| Crystal | Symmetry | System | Functional | Remark | Result | measured |
|---|---|---|---|---|---|---|
| Hf2TiSe6 | R-3, No. 148 | -1.5% isotropic strain within the (0001) plane | rVV10 | - | electronic DOS in a window of about ±0.2 eV centered on the Fermi energy 0.151 states/eV per atom; total energy per atom referenced to zero strain 4.509 meV atom⁻¹; mean in-plane normal stress in the tension-positive convention -1.928 GPa | - |
| CrMo3Ru2 | R-3m, No. 166 | - | r2SCAN+SOC | doubtful | electronic DOS in a window of about ±0.2 eV centered on the Fermi energy 0.631 states/eV per atom | - |
| BaSrBiTaO6 | Cm, No. 8 | - | r²SCAN | - | ΔEf -2.76 eV/atom | - |
| LaIrGaN | P4/nmm, No. 129 | - | PBEsol | - | ΔEf -0.85 eV/atom | - |
| corundum-type In2O3 | - | +1.5% isotropic strain within the (11-20) plane | r²SCAN | - | total energy per atom referenced to zero strain 4.390 meV atom⁻¹; mean in-plane normal stress in the tension-positive convention 3.607 GPa | - |
| PbTi2O5 | Pmmn | at 4.5 GPa | r²SCAN | without LO-TO splitting | highest Γ-point phonon frequency 786 cm⁻¹ | - |
| Hf2GaC | R-3m | - | r²SCAN | - | resistivity–mean free path product in the basal plane 13.04 10⁻¹⁶ Ω m²; ρλ product along [001] 40.82 10⁻¹⁶ Ω m²; total energy with respect to the P63/mmc structure 20.17 meV atom⁻¹ | - |
| CsNaGe2F6 | Pm | - | PBE0-1/3+SOC | without LO-TO splitting | highest Γ-point phonon frequency 580 cm⁻¹ | - |
| chalcopyrite MgSiP2 | I-42d, No. 122 | uniaxial strain ε = -1.5% along [001] | HSE06 | - | calculated lowest direct bandgap 1.917 eV | unstrained MgSiP2 (chalcopyrite, I-42d): band gap 2.34 eV (UV-vis-NIR transmittance) |
| Cs2AgRhH6 | P-3m1, No. 164 | - | HISS | - | electron effective mass m* 1.03 mₑ | - |
| W3MoS5Se3 | P3m1 | +0.8% uniaxial strain along [11-20] | rVV10 | - | total energy per atom referenced to zero strain 0.723 meV atom⁻¹; uniaxial tensile stress (negative in compression) 1.462 GPa | - |
| CaZrGe2O7 | C2, No. 5 | - | HSE06 | - | calculated Eg 6.00 eV | - |
| Ba2CaSbBr2Cl | P4/mmm, No. 123 | - | PBEsol | - | electron effective mass m* 0.39 mₑ | - |
| CdI2-type VI2 | P-3m1 | -3% uniaxial strain along [1-100] | HSE06+D3 | - | maximum site-projected spin moment 2.697 μB; total energy per atom referenced to zero strain 4.967 meV atom⁻¹; uniaxial tensile stress (negative in compression) -1.559 GPa | - |
| MoRh | Cmmm, No. 65 | - | r²SCAN | - | dimensionless electron–phonon coupling λel-ph 0.362; 300 K electron mean free path 13.18 nm | - |
| AgHg2GaSe4 | I-42m, No. 121 | - | r²SCAN | without LO-TO splitting | highest Γ-point phonon frequency 232 cm⁻¹ | - |
| TaMo | Cmmm, No. 65 | - | LAK | - | V/N 17.5 A^3/atom | - |
| Sn3Ge3S2Se2Te2 | Cm, No. 8 | - | rev-vdW-DF2 | - | V/N 26.1 A^3/atom | - |
| HfZrO4 | P2/c | - | r²SCAN | - | V/N 14.2 A^3/atom | - |
| ZrZn | Pnma | - | PBEsol | - | V/N 18.1 A^3/atom | ZrZn (Pm-3m): volume 18.56 Å³/atom (diffraction) |
| Rb4AuI3 | Cmmm, No. 65 | - | r2SCAN+D4 | - | V/N 47.9 A^3/atom | - |
| SrSnS2 | Cm, No. 8 | - | PBEsol | - | ΔEf -1.35 eV/atom | - |
| Zn2SeTe | R3m, No. 160 | - | mBEEF | - | V/N 25.9 A^3/atom | - |
| InGa2Al3As6 | P3m1, No. 156 | +4.5% isotropic strain within the (0001) plane | PET-OMAD-S+D3(BJ) (machine-learned potential) | without LO-TO splitting | highest Γ-point phonon frequency 357 cm⁻¹ | - |
| Cd3SeTe2 | I-4m2, No. 119 | - | PET-MAD-S 1.6+D3(BJ) (machine-learned potential) | - | highest Γ-point phonon frequency of the simulation cell 168.5 cm⁻¹ | - |
| RuRhAl | Cmcm | - | HSE06 | - | lowest ω_opt(Γ) (< 0 if imaginary) -47.04 cm⁻¹ | - |
| MoPt2Ag | P4/mmm, No. 123 | - | LDA | doubtful: it includes the strain energy of another functional's geometry | ΔEf -0.25 eV/atom | - |
| 2H-YCuO2 | - | - | HSE06 | - | calculated lowest direct bandgap 4.224 eV | - |
| Cd2Be3S2Te3 | R3m, No. 160 | - | PET-OMAD-S+D3(BJ) (machine-learned potential) | - | bulk modulus B 60 GPa | - |
| YNiB2 | Amm2, No. 38 | uniaxial strain ε = +1.5% along [100] | r2SCAN+rVV10 | - | electronic DOS in a window of about ±0.2 eV centered on the Fermi energy 0.561 states/eV per atom; average Fermi velocity 2.837 10⁵ m/s; total energy per atom referenced to zero strain 1.676 meV atom⁻¹; uniaxial tensile stress (negative in compression) 2.528 GPa | - |
| Pb3HgTe4 | Pm, No. 6 | - | r2SCAN+rVV10 | - | calculated Eg 0.56 eV | - |
| full-Heusler MnCo2Sn | - | uniaxial strain ε = +1.5% along [110] | SevenNet-l3i5 (machine-learned potential) | - | V/N 13.5 A^3/atom | unstrained MnCo2Sn (Fm-3m): volume 13.57 Å³/atom (diffraction) |